Q: What does HSE06@PBE give for orthorhombic Ga2B3P5 (Imm2, no. 44) (-1.2% uniaxial strain along [001])?
A: The calculated bandgap is 1.18 eV.

Task: estimate the DFT (LDA) result for CdZn4S5 (I-4m2) (on the lattice of CdZn4Se5).
Answer: harmonic average of the effective mass of holes over crystal directions 0.298 m0

Task: estimate the DFT (PBEsol) result for tetragonal GaAl2Sb3 (I-4m2, no. 119) (-0.5% uniaxial strain along [001]).
Answer: lowest q = 0 optical phonon frequency ν_opt (minus sign if imaginary) 54.68 cm⁻¹

Q: What does revPBE give for trigonal TiWN2 (P-3m1, no. 164) (at 15 GPa) (remark: doubtful)?
A: The average electron speed at the Fermi level is 4.108 10⁵ m/s.

Task: estimate the DFT (PBEsol) result for rhombohedral PtAu (R-3m, no. 166) (+1.6% biaxial strain in the (0001) plane, other dimensions held).
Answer: N(E) within ~0.2 eV of EF 0.637 states/eV per atom, average electron speed at the Fermi level 5.884 10⁵ m/s, energy relative to the unstrained structure 12.19 meV atom⁻¹ and ⟨σ∥⟩ (tension positive) 7.280 GPa

Task: estimate the PET-OMat-S (machine-learned potential) result for rhombohedral PdIr (R-3m, no. 166) (+2.4% biaxial strain in the (0001) plane).
Answer: energy relative to the unstrained structure 22.98 meV atom⁻¹ and ⟨σ∥⟩ (tension positive) 9.804 GPa

Task: estimate the DFT (PBE) result for ScGaAl2N4 (P-42m).
Answer: average volume per atom 11.9 Å3/atom

Q: What does rev-vdW-DF2 give for monoclinic TaSnPt2Te8 (P2/m, no. 10) (+1.5% biaxial strain in the (001) plane)?
A: The N(E) within ~0.4 eV of EF is 0.568 states/eV per atom, the energy relative to the unstrained structure is 2.399 meV atom⁻¹ and the ⟨σ∥⟩ (tension positive) is 0.941 GPa.

Q: What does DFT (r2SCAN) give for V4CN3 (P3m1) (at 1.5 GPa)?
A: The N(E) within ~0.2 eV of EF is 0.669 states/eV per atom.

Task: estimate the rSCAN result for orthorhombic Pb3F5Br (Cmc21, no. 36) (at 4.5 GPa).
Answer: calculated bandgap 3.87 eV

Q: What does GFN1-xTB (tight binding) give for alpha-titanium (at 8 GPa)?
A: The average volume per atom is 17.4 Å3/atom.
In the lab, Ti (P63/mmc) at ambient pressure shows a volume of 17.66 Å³/atom (diffraction).

Task: estimate the DFT (PBE) result for tetragonal ordered CuIn0.5Al0.5Se2 (I-4, no. 82) (+1.5% uniaxial strain along [100]).
Answer: calculated bandgap 0.32 eV

Q: What does DFT (PBE) give for monoclinic MgSbF5 (P21/c, no. 14) (-0.8% biaxial strain in the (010) plane)?
A: The average volume per atom is 14.3 Å3/atom.

Task: estimate the CHGNet 0.3.0 (machine-learned potential) result for diamond cubic silicon.
Answer: Voigt–Reuss–Hill shear modulus 42.40 GPa, Hill-averaged Young's modulus 106.2 GPa, second-order elastic constant C11 120.0 GPa, second-order elastic constant C12 47.16 GPa, second-order elastic constant C44 46.94 GPa and Poisson's ratio νH in the Hill approximation 0.252
Experiment gives it a shear modulus of 66.6 GPa (isotropic aggregate from single-crystal elastic data), a Young's modulus of 179 GPa (single crystal, 298 K, whisker), a C11 of 165.6 GPa (298 K), a C12 of 63.9 GPa (cubic, single crystal, 298 K), a C44 of 79.6 GPa (diamond, single crystal, pure) and a Poisson's ratio of 0.28 (diamond cubic, 300 K, (100) orientation).

Q: What does DFT (PBE) give for rhombohedral InBP2 (R3m, no. 160) (+3% biaxial strain in the (10-10) plane)?
A: The calculated bandgap is 0.00 eV.

Q: What does DFT (r2SCAN) give for rhombohedral PdAu (R-3m, no. 166) (+1% biaxial strain in the (0001) plane) (remark: doubtful)?
A: The N(E) within ~0.2 eV of EF is 0.576 states/eV per atom.